{"formula": "tetragonal CuZn2GaTe4", "sg": "#121", "case": "ε_biax = -0.8% in the (100) plane", "xc": "Hartree-Fock", "remark": "without LO-TO splitting", "highest Γ-point phonon frequency [1/cm]": 208}
{"formula": "tetragonal Zr2TiAu", "sg": "#123", "case": "ε_biax = -1.6% in the (100) plane", "xc": "r2SCAN", "remark": "without LO-TO splitting", "highest Γ-point phonon frequency [1/cm]": 249}
{"formula": "BaRhGa", "sg": "P4/nmm", "xc": "MACE-MPA-0 (machine-learned potential)", "remark": "doubtful: it relaxed to a cell whose proportions differ from the given one's by over 8%; without LO-TO splitting", "highest Γ-point phonon frequency [1/cm]": 209}
{"formula": "Cu3AgCl4", "sg": "I-42m", "case": "+1.6% biaxial strain in the (001) plane", "xc": "HSE06", "remark": "without LO-TO splitting", "highest Γ-point phonon frequency [1/cm]": 223}
{"formula": "monoclinic Pb2ZnO2I2", "sg": "#12", "xc": "LDA", "remark": "without LO-TO splitting", "highest Γ-point phonon frequency [1/cm]": 544}
{"formula": "Al2B2P3Sb", "sg": "R3m", "xc": "PBEsol", "remark": "without LO-TO splitting", "highest Γ-point phonon frequency [1/cm]": 742}
{"formula": "Sn5Ge2Si3", "sg": "Imm2", "xc": "r2SCAN", "remark": "without LO-TO splitting", "highest Γ-point phonon frequency [1/cm]": 399}
{"formula": "trigonal BaZrP2O8", "sg": "#164", "xc": "LDA", "remark": "without LO-TO splitting", "highest Γ-point phonon frequency [1/cm]": 1186}
{"formula": "tetragonal MgZn2WAs4", "sg": "#121", "xc": "PBEsol", "remark": "without LO-TO splitting", "highest Γ-point phonon frequency [1/cm]": 272}
{"formula": "cubic TiCrNiAl", "sg": "#216", "xc": "PBEsol", "remark": "without LO-TO splitting", "highest Γ-point phonon frequency [1/cm]": 334}
{"formula": "rhombohedral PbCaS2", "sg": "#166", "xc": "PBEsol+D3", "remark": "without LO-TO splitting", "highest Γ-point phonon frequency [1/cm]": 257}
{"formula": "tetragonal Sc2Ga", "sg": "#139", "xc": "MACE-MPA-0 (machine-learned potential)", "remark": "without LO-TO splitting", "highest Γ-point phonon frequency [1/cm]": 186}
{"formula": "Cs2Cu2Cl2IBr", "sg": "Amm2", "case": "+1.5% uniaxial strain along [001]", "xc": "HSE06", "remark": "without LO-TO splitting", "highest Γ-point phonon frequency [1/cm]": 228}
{"formula": "tetragonal TiNbMoZn", "sg": "#99", "case": "under uniaxial strain of -3% in the [001] direction, other dimensions fixed", "xc": "PBEsol", "remark": "without LO-TO splitting", "highest Γ-point phonon frequency [1/cm]": 294}
{"formula": "monoclinic VNi5", "sg": "#12", "case": "+0.5% uniaxial strain parallel to [001]", "xc": "PET-OMat-S (machine-learned potential)", "remark": "without LO-TO splitting", "highest Γ-point phonon frequency [1/cm]": 274}
{"formula": "tetragonal silicon disulfide", "sg": "#122", "case": "ε_biax = -0.8% in the (001) plane", "xc": "PET-OMat-S (machine-learned potential)", "remark": "without LO-TO splitting", "highest Γ-point phonon frequency [1/cm]": 528, "measured": "unstrained SiS2 (bulk chain structure of edge-sharing tetrahedra, Ibam): highest zone-centre phonon = 630 cm⁻¹ (Raman)"}
{"formula": "Ga3BNSb3", "sg": "Amm2", "xc": "PBEsol", "remark": "without LO-TO splitting", "highest Γ-point phonon frequency [1/cm]": 612}
{"formula": "triclinic CsSiTe3", "sg": "#2", "xc": "PET-OMat-S+D3(BJ) (machine-learned potential)", "remark": "without LO-TO splitting", "highest Γ-point phonon frequency [1/cm]": 377}
{"formula": "coesite (SiO2)", "sg": "C2/c", "case": "+2.4% biaxial strain in the (100) plane", "xc": "PBEsol", "remark": "without LO-TO splitting", "highest Γ-point phonon frequency [1/cm]": 1153, "measured": "unstrained SiO2 (rutile (stishovite), P42/mnm): highest zone-centre phonon = 967 cm⁻¹ (Raman scattering)"}
{"formula": "rhombohedral TaNb2Au6", "sg": "#166", "case": "at 8 GPa", "xc": "r2SCAN", "remark": "without LO-TO splitting", "highest Γ-point phonon frequency [1/cm]": 201}
{"formula": "orthorhombic PdO2F", "sg": "#20", "xc": "PET-OMat-S (machine-learned potential)", "remark": "without LO-TO splitting", "highest Γ-point phonon frequency [1/cm]": 1035}
{"formula": "rhombohedral KMg4Sb3", "sg": "#166", "xc": "PBEsol", "remark": "without LO-TO splitting", "highest Γ-point phonon frequency [1/cm]": 303}
{"formula": "A15 Mo3Si", "sg": "Pm-3n", "xc": "PBEsol", "remark": "without LO-TO splitting", "highest Γ-point phonon frequency [1/cm]": 339}
{"formula": "cubic InNiSb", "sg": "#216", "xc": "PBEsol", "remark": "without LO-TO splitting", "highest Γ-point phonon frequency [1/cm]": 163}
{"formula": "monoclinic BaSrSn2Te4", "sg": "#10", "xc": "r2SCAN", "remark": "without LO-TO splitting", "highest Γ-point phonon frequency [1/cm]": 128}
{"formula": "CaClI", "sg": "C2/m", "case": "-3% uniaxial strain along [001]", "xc": "rVV10", "remark": "without LO-TO splitting", "highest Γ-point phonon frequency [1/cm]": 243}
{"formula": "cubic TaNbMoAu", "sg": "#216", "xc": "MACE-MPA-0 (machine-learned potential)", "remark": "without LO-TO splitting", "highest Γ-point phonon frequency [1/cm]": 164}
{"formula": "rhombohedral Rb3WO3F3", "sg": "#146", "xc": "HISS", "remark": "without LO-TO splitting", "highest Γ-point phonon frequency [1/cm]": 972}
{"formula": "orthorhombic Nb7Cr", "sg": "#65", "xc": "PBEsol", "remark": "without LO-TO splitting", "highest Γ-point phonon frequency [1/cm]": 241}
{"formula": "rhombohedral Ti2IrN", "sg": "#166", "xc": "PBEsol", "remark": "without LO-TO splitting", "highest Γ-point phonon frequency [1/cm]": 621}
{"formula": "rhombohedral Pb5S2Se2Te", "sg": "#160", "xc": "PET-OMat-S (machine-learned potential)", "remark": "without LO-TO splitting", "highest Γ-point phonon frequency [1/cm]": 210}
{"formula": "rhombohedral Sn2PbSi", "sg": "#160", "case": "cell parameters taken from Sn2GeSi", "xc": "PBEsol", "remark": "without LO-TO splitting", "highest Γ-point phonon frequency [1/cm]": 358}